DFT results

HgZnTe2 (space group R3m); PBE (remark: without LO-TO splitting); maximum zone-center phonon frequency (no LO-TO splitting): 163 cm^-1
TiSi₂O₆ (space group C222, orthorhombic), -0.8% uniaxial strain parallel to [010]; rigid-ion Morse (force field); energy relative to the unstrained structure: 0.278 meV per atom; σ_uniaxial (tensile > 0): -0.706 GPa
LaAsP2 (space group C2/m), +1.5% biaxial strain in the (010) plane; PBE; average volume per atom: 22.3 Å³/atom
LiCaInF6 (space group P-31c); PBE; average volume per atom: 13.8 Å³/atom
GaAl2P3 (space group I-4m2); GFN1-xTB (tight binding); average volume per atom: 21.8 Å³/atom
barium lead titanium oxide BaPbTi₂O₆ (space group P4/mmm, tetragonal); PBEsol; average volume per atom: 12.3 Å³/atom
PbSnSTe (space group Amm2, orthorhombic); rev-vdW-DF2; hole conductivity effective mass (directional harmonic mean): 0.193 m_0
lithium vanadium oxide Li₂VO₃ (space group Cc, monoclinic); PBE; maximum local spin moment: 0.813 Bohr magnetons
tin germanide SnGe₉ (space group R3m, rhombohedral); MACE-MPA-0 (machine-learned potential); bulk modulus: 69 GPa
Fe-Pd-Ni compound FePdNi (space group Imm2, orthorhombic); LDA; total magnetic moment per atom: 1.23 μ_B/atom
hexagonal BaH₂; SevenNet-l3i5+D3(BJ) (machine-learned potential); average volume per atom: 16.7 Å³/atom; vs experimental value: BaH2 (Pnma): volume = 18.54 Å³/atom (diffraction)
Sc₂Ge₂Te₅ (space group P3̄m1, trigonal), -3% (0001) biaxial strain; r2SCAN+rVV10; hole conductivity effective mass (directional harmonic mean): 0.568 m_0; energy relative to the unstrained structure: 15.72 meV per atom; average in-plane normal stress (+ tensile, − compressive): -3.075 GPa
Hg-Bi compound Hg₃Bi (space group Fm3̄m, cubic); PW91; Fermi-surface average of v_F: 7.982 10⁵ m/s
copper cadmium tin oxide CuCdSn₂O₆ (space group R3, rhombohedral); MACE-MPA-0 (machine-learned potential); frequency of the lowest Γ-point optical mode (negative values denote imaginary frequencies): 100.8 cm^-1
HfSi₅C₆ (space group P3m1, trigonal); HSE03; calculated smallest direct gap: 1.868 eV
Ru-Pt compound RuPt (space group R3̄m, rhombohedral), -0.5% (0001) biaxial strain; TPSS; density of states within about 0.2 eV of the Fermi energy: 1.423 states/eV per atom; Fermi-surface average of v_F: 4.290 10⁵ m/s; energy relative to the unstrained structure: 1.511 meV per atom; average in-plane normal stress (+ tensile, − compressive): -3.179 GPa